DFT results

With HSE06, on the structure from r²SCAN, of the electrons alone, at long wavelengths, we obtain for Pb(HCO2)2 [No. 44] a refractive index in HSE06 of 1.758 and a birefringence in HSE06 of 0.307.

In the lab, SrSi2B2O8 (Pnma) shows a refractive index of 1.632 (at 589 nm, greatest principal value). With HSE06, on the structure from r²SCAN+rVV10, of the electrons alone, at long wavelengths, we obtain for SrSi2B2O8 [Pnma] a refractive index in HSE06 of 1.621 and a birefringence in HSE06 of 0.009.

With HSE06, on the structure from r²SCAN, of the electrons alone, at long wavelengths, we obtain for CaLi2SiO4 [No. 121] a refractive index in HSE06 of 1.679 and a birefringence in HSE06 of 0.019.

Calculations on InNaTe2 [No. 140] with HSE06, on the structure from r²SCAN+rVV10, of the electrons alone, at long wavelengths yield a refractive index in HSE06 of 2.829 and a birefringence in HSE06 of 0.463.

With HSE06, on the structure from r²SCAN, of the electrons alone, we obtain for CaB2C2 [No. 140] a refractive index in HSE06 of 3.268 and a birefringence in HSE06 of 0.811.

Calculations on CaSiF6 [No. 148] with HSE06, on the structure from r²SCAN+rVV10, of the electrons alone, at long wavelengths yield a refractive index in HSE06 of 1.385 and a birefringence in HSE06 of 0.006.

Experiment gives InBO3 (R-3c) a refractive index of 1.7521 (along c, minimum-deviation prism). Calculations on calcite-type InBO3 with HSE06, on the structure from r²SCAN, of the electrons alone, at long wavelengths yield a refractive index in HSE06 of 1.818 and a birefringence in HSE06 of 0.101.

With HSE06, on the structure from r²SCAN, of the electrons alone, at long wavelengths, we obtain for LuRb3Ge3O9 [No. 19] a refractive index in HSE06 of 1.619 and a birefringence in HSE06 of 0.042.